Simulation summary

With DFT (r2SCAN), we obtain for La23ZrAl72 in P-6m2 an E_f of -0.47 eV/atom.
With r²SCAN+rVV10, we obtain for La4Mg3Sn in R-3m a modulus of rigidity (G) of 20 GPa and a Young's modulus (Y) of 52 GPa.
With DFT (r2SCAN), we obtain for SrBe2N2 in I4/mcm a volume of 11.8 Å³ per atom. In the lab, SrBe2N2 (I4/mcm) shows a volume of 11.93 Å³/atom (diffraction).
With DFT (r2SCAN), we obtain for the (010) Y2Au surface in Pnma a molecular CH4 adsorption energy (DFT, r2SCAN) of -0.16 eV.